Simulation summary

## V4FeZn (space group P4/mmm)
r²SCAN-L results
density of states within about 0.2 eV of the Fermi level: 0.924 states/eV per atom
largest spin moment on one atom: 1.253 μB

## TiIrCo4 (space group F-43m), uniaxial [001] strain of +2.4%
GGA-PBEsol results
density of states within about 0.2 eV of the Fermi level: 1.230 states/eV per atom
spin polarisation near the Fermi level: -59.97 %
largest spin moment on one atom: 1.472 μB
energy relative to the unstrained cell: 4.821 meV/atom
uniaxial stress, positive in tension: 5.816 GPa

## BaAlO3 (space group Pm-3m), constrained to the BaInO3 lattice
DFT-LDA results
density of states within about 0.2 eV of the Fermi level: 1.096 states/eV per atom
shear modulus (Hill average): 32.47 GPa
Young's modulus (Hill average): 80.73 GPa
elastic constant C11: 76.13 GPa
elastic constant C12: 40.48 GPa
elastic constant C44: 48.49 GPa

## Mn5Ga (space group Cmmm), under biaxial strain of +1% in the (001) plane
GGA-PBEsol results
density of states within about 0.2 eV of the Fermi level: 0.992 states/eV per atom
spin polarisation near the Fermi level: 35.05 %
largest spin moment on one atom: 2.683 μB
energy relative to the unstrained cell: 2.564 meV/atom
mean in-plane stress, positive in tension: 3.566 GPa

## Sc4As3 (space group R-3m), under an applied pressure of 4 GPa
optPBE-vdW results
density of states within about 0.2 eV of the Fermi level: 0.487 states/eV per atom

## ScPtAuCu (space group Pmmm)
optB88-vdW results
density of states within about 0.2 eV of the Fermi level: 0.706 states/eV per atom
mean Fermi velocity: 3.610 10⁵ m/s

## Ta2Co (space group I4/mcm), +1% biaxial strain in the (110) plane
r2SCAN meta-GGA results
remark: doubtful: the average over energy may be far from the value at the Fermi level itself, and can even change the other way
density of states within about 0.2 eV of the Fermi level: 0.853 states/eV per atom

## gamma-FeSi2, under biaxial strain of +1.5% in the (111) plane
r2SCAN meta-GGA results
density of states within about 0.2 eV of the Fermi level: 0.837 states/eV per atom
mean Fermi velocity: 4.193 10⁵ m/s
energy relative to the unstrained cell: 4.086 meV/atom
mean in-plane stress, positive in tension: 3.483 GPa

## CoNi (space group R-3m)
HSE06 hybrid DFT results
density of states within about 0.2 eV of the Fermi level: 0.183 states/eV per atom
spin polarisation near the Fermi level: 13.06 %
largest spin moment on one atom: 1.880 μB
experiment: CoNi (Fm-3m): ordered moment = 1.8 μB (for Co, neutron diffraction)

## Mg4Pt2GaSn (space group P-6m2), uniaxial [1-100] strain of +1%
r²SCAN-L results
density of states within about 0.2 eV of the Fermi level: 0.179 states/eV per atom

## Ta2VSiC4 (space group P3m1)
HSE06 hybrid DFT results
density of states within about 0.2 eV of the Fermi level: 0.373 states/eV per atom

## anti-rutile Ti2N, uniaxial [001] strain of -4.5%
GGA-PBEsol results
density of states within about 0.2 eV of the Fermi level: 0.476 states/eV per atom
energy relative to the unstrained cell: 34.85 meV/atom
uniaxial stress, positive in tension: -21.18 GPa

## Cu2BiSbS2H4 (space group Amm2)
AM05 results
density of states within about 0.2 eV of the Fermi level: 0.051 states/eV per atom

## YIrInGa4 (space group P4/mmm)
GGA-PBEsol results
density of states within about 0.2 eV of the Fermi level: 0.288 states/eV per atom

## Mg5In (space group Amm2)
BLYP results
density of states within about 0.2 eV of the Fermi level: 0.446 states/eV per atom

## Sr5CaCd4 (space group P4/mmm), under biaxial strain of -2% in the (001) plane
GGA-PBEsol results
density of states within about 0.2 eV of the Fermi level: 0.793 states/eV per atom
energy relative to the unstrained cell: 4.467 meV/atom
mean in-plane stress, positive in tension: -0.928 GPa

## Cr3Sn (space group Pm-3n)
GGA-PBEsol results
density of states within about 0.2 eV of the Fermi level: 0.923 states/eV per atom
shear modulus (Hill average): 97.29 GPa
Young's modulus (Hill average): 254.1 GPa
elastic constant C11: 366.3 GPa
elastic constant C12: 144.0 GPa
elastic constant C44: 89.00 GPa

## Hf3RuRh2 (space group P4/mmm)
r2SCAN meta-GGA results
density of states within about 0.2 eV of the Fermi level: 0.702 states/eV per atom

## Ti2CrSi6 (space group C222), constrained to the V2CrSi6 lattice
TPSS results
density of states within about 0.2 eV of the Fermi level: 0.333 states/eV per atom

## FeCo2Ir2ZnGa2 (space group P4mm)
HISS results
density of states within about 0.2 eV of the Fermi level: 0.290 states/eV per atom
spin polarisation near the Fermi level: -40.74 %
largest spin moment on one atom: 3.452 μB

## Mn2AlB2 MAB phase, under biaxial strain of +2.4% in the (100) plane
GGA-PBEsol results
density of states within about 0.2 eV of the Fermi level: 0.524 states/eV per atom
spin polarisation near the Fermi level: 44.83 %
largest spin moment on one atom: 0.480 μB
energy relative to the unstrained cell: 11.06 meV/atom
mean in-plane stress, positive in tension: 8.296 GPa
experiment: unstrained Mn2AlB2 (Cmmm): ordered moment = 0.71 μB (for Mn, 1.6 K, neutron powder diffraction)

## Mn6PtAl (space group Pm-3)
r²SCAN+SOC results
density of states within about 0.2 eV of the Fermi level: 0.585 states/eV per atom
largest spin moment on one atom: 3.753 μB
largest orbital moment on one atom, in size: 0.050 μB

## CuTi4Al5 (space group P4/mmm)
r²SCAN+D3(BJ)-ATM results
density of states within about 0.2 eV of the Fermi level: 0.648 states/eV per atom

## TiNi2Si6 (space group P-3m1)
OFR2 results
density of states within about 0.2 eV of the Fermi level: 0.390 states/eV per atom